NbRu2Al (Fm-3m) by DFT-LDA → volume 14.0 Å³/atom; vs measured: volume = 14.43 Å³/atom (diffraction)
cesium silver bismuth chloride double perovskite (Fm-3m, #225) by DFT (r2SCAN) → volume 31.5 Å³/atom; vs measured: volume = 31.43 Å³/atom (293 K, diffraction)
GaAlPSb (Pmm2), -1.2% uniaxial strain along [010] by PET-OMat-S (machine-learned potential) → volume 25.0 Å³/atom
TiTa₃ (Cmmm, #65) by DFT (PBE) → volume 17.9 Å³/atom